Calculated properties

HSE gives KLuHgTe3 [R-3m] a theoretical E_gap of 1.3 eV.

HSE gives LiAuI4 [P-1] a theoretical E_gap of 1.1 eV.

HSE predicts that Ag2TiBr6 [R3] has a theoretical E_gap of 1.8 eV.

r2SCANh gives Li3B13N14 [Pm] a theoretical E_gap of 1.2 eV.

r2SCAN+U gives Cs5K2Fe2F11 [I4mm] a theoretical E_gap of 2.9 eV.

HSE gives Rb2GeS3 [C2/m] a theoretical E_gap of 3.4 eV.

r2SCAN+U predicts that Ba3FeOsO7 [I4mm] has a theoretical E_gap of 0.7 eV.

r2SCAN+U+rVV10 predicts that TiVMo2O6 [R3] has a theoretical E_gap of 1.0 eV.

DD-RSH-CAM with spin-orbit coupling predicts that Tl2HfCl6 [Fm-3m] has a theoretical E_gap of 6.1 eV.

HSE predicts that Ta2NbBr2Cl5 [C2/m] has a theoretical E_gap of 1.5 eV.

HSE gives SrIn2S4 [Fddd] a theoretical E_gap of 3.2 eV.

r²SCAN gives TiV2Si6 [C222] a theoretical E_gap of 0.0 eV.

HSE predicts that KSb2Se4 [P-1] has a theoretical E_gap of 1.6 eV.

r2SCAN+U predicts that NiAl2O4 [Imma] has a theoretical E_gap of 4.0 eV. Measurements on NiAl2O4 (spinel, Fd-3m) find an optical gap of 3.34 eV (ceramic, 298 K, UV-Vis absorption).

r2SCAN+U predicts that CrNbF6 [P4/mmm] has a theoretical E_gap of 0.0 eV.

DD-r2SCANH with spin-orbit coupling gives LiBa2NpO6 [Fm-3m] a theoretical E_gap of 3.5 eV.

r²SCAN predicts that YCoRuSi2 [I-4m2] has a theoretical E_gap of 0.0 eV.

HSE predicts that Bi2Sc2Hf3S12 [P1] has a theoretical E_gap of 2.0 eV.

r²SCAN predicts that TlNi2Se3 [P-6m2] has a theoretical E_gap of 0.0 eV.

an optimally tuned hybrid with spin-orbit coupling predicts that Rb2LiAlF6 [Fm-3m] has a theoretical E_gap of 13.3 eV.

r2SCAN+rVV10 gives KSi2O4Cl [R-3m] a theoretical E_gap of 4.1 eV.

GGA-PBE gives CrNiSb [F-43m] a theoretical E_gap of 0.0 eV.

r²SCAN predicts that Mn4NiBi4 [P63/mmc] has a theoretical E_gap of 0.0 eV.

GW (G0W0@r2SCAN) gives SrCa2AsN [Pnma] (start: r²SCAN) a theoretical E_gap of 1.7 eV.

DD-r2SCANH with spin-orbit coupling gives B1 BaO a theoretical E_gap of 4.2 eV. As measured, it has a band gap of 3.95 eV.

HSE gives Li3CuCl4 [P-43m] a theoretical E_gap of 4.6 eV.

GGA-PBE gives KCuZnSe2 [I-4m2] a theoretical E_gap of 0.7 eV.

GGA-PBE gives PbNdO2I [Cmcm] (remark: 4f levels left out) a theoretical E_gap of 2.5 eV.

rev-vdW-DF2 gives GeH2F2 [Fmm2] a theoretical E_gap of 5.6 eV.

HSE gives CsNdNb2O7 [P4/mmm] (remark: 4f levels left out) a theoretical E_gap of 3.0 eV. Measurements on CsNdNb2O7 (phase not stated) find a band gap of 3.64 eV (powder).

GGA-PBE gives rock-salt CsBr [Fm-3m] a theoretical E_gap of 4.3 eV. Experiment gives CsBr (Pm-3m) a band gap of 7.5 eV (mean value).

r²SCAN gives BaThO3 [Pnma] a theoretical E_gap of 3.8 eV.